{"formula": "trigonal Pd2In2Bi", "sg": "P3m1, #156", "case": "Pb dopant on an In site (site 4 of 4), 25% Pb", "xc": "DFT (r2SCAN)", "unit-cell parameter a [Å]": 4.706, "unit-cell edge length c [Å]": 11.71, "average distance from the dopant site to its 6 nearest neighbors [Å]": 2.881, "change in cell volume per atom [%]": 2.698}
{"formula": "Cd2ZnS3", "sg": "P3m1", "xc": "DFT (r2SCAN)", "unit-cell parameter a [Å]": 4.029, "unit-cell edge length c [Å]": 9.993}
{"formula": "orthorhombic LiC6", "sg": "Cmmm, #65", "xc": "DFT-PBEsol", "unit-cell parameter a [Å]": 4.312, "lattice parameter b [Å]": 7.471, "unit-cell edge length c [Å]": 3.657}
{"formula": "HfSeTe", "case": "2D sheet", "xc": "DFT-PBEsol", "unit-cell parameter a [Å]": 3.794, "z_max − z_min of the atomic positions [Å]": 3.345}
{"formula": "monoclinic LuYTa2O8", "sg": "C2, #5", "case": "N dopant on an O site (site 1 of 4), 12.5% N", "xc": "DFT (r2SCAN)", "unit-cell parameter a [Å]": 6.961, "lattice parameter b [Å]": 10.94, "unit-cell edge length c [Å]": 5.033, "average distance from the dopant site to its nearest neighbor [Å]": 2.004, "change in cell volume per atom [%]": 1.608}
{"formula": "tetragonal CuAlCr4S8", "sg": "I-4m2, #119", "case": "Mn dopant on a Cr site, 1 in 8", "xc": "DFT-PBE", "unit-cell parameter a [Å]": 7.025, "unit-cell edge length c [Å]": 9.924, "average distance from the dopant site to its 6 nearest neighbors [Å]": 2.368, "change in cell volume per atom [%]": -1.006}
{"formula": "tetragonal CuCr2Se4", "sg": "I41/amd, #141", "case": "Ag dopant on a Cu site, 1 in 4", "xc": "DFT-PBEsol", "unit-cell parameter a [Å]": 7.269, "unit-cell edge length c [Å]": 10.30, "average distance from the dopant site to its 4 nearest neighbors [Å]": 2.488, "change in cell volume per atom [%]": 2.136}
{"formula": "monoclinic Ga2Al2NP3", "sg": "C2, #5", "case": "Ge dopant on a N site, 1 in 4", "xc": "DFT-PBE", "unit-cell parameter a [Å]": 11.93, "lattice parameter b [Å]": 5.302, "unit-cell edge length c [Å]": 5.307, "average distance from the dopant site to its 4 nearest neighbors [Å]": 2.406, "change in cell volume per atom [%]": 4.842}
{"formula": "rhombohedral NiFe", "sg": "R-3m, #166", "xc": "DFT-PBEsol", "unit-cell parameter a [Å]": 2.471, "unit-cell edge length c [Å]": 12.21}
{"formula": "trigonal PtS2", "sg": "P-3m1, #164", "xc": "PBE+D3(BJ)", "unit-cell parameter a [Å]": 3.584, "unit-cell edge length c [Å]": 4.643, "density [g/cm^3]": 8.334, "mean nearest-neighbor separation [Å]": 2.396, "average layer spacing d_avg [Å]": 4.643, "measured": "a = 3.544, c = 5.029 Å (CdI2 type), density = 7.85 g/cm³ (300 K)"}
{"formula": "M-YTaO4", "sg": "C2/c", "xc": "DFT-PBE", "unit-cell parameter a [Å]": 7.029, "lattice parameter b [Å]": 11.07, "unit-cell edge length c [Å]": 5.095, "density [g/cm^3]": 7.362, "mean nearest-neighbor separation [Å]": 1.976, "cell angle beta (conventional cell) [deg]": 130.6, "measured": "b = 10.931 Å (powder X-ray diffraction, on the paper's own axes); YTaO4 (phase not stated): density = 7.5 g/cm³ (Nb-activated phosphor)"}
{"formula": "LaBiAl2O6", "sg": "R32", "case": "Zr substituting for Bi, 1 in 4", "xc": "DFT-PBEsol", "unit-cell parameter a [Å]": 5.343, "unit-cell edge length c [Å]": 12.97, "average distance from the dopant site to its 3 nearest neighbors [Å]": 2.198, "change in cell volume per atom [%]": -0.693}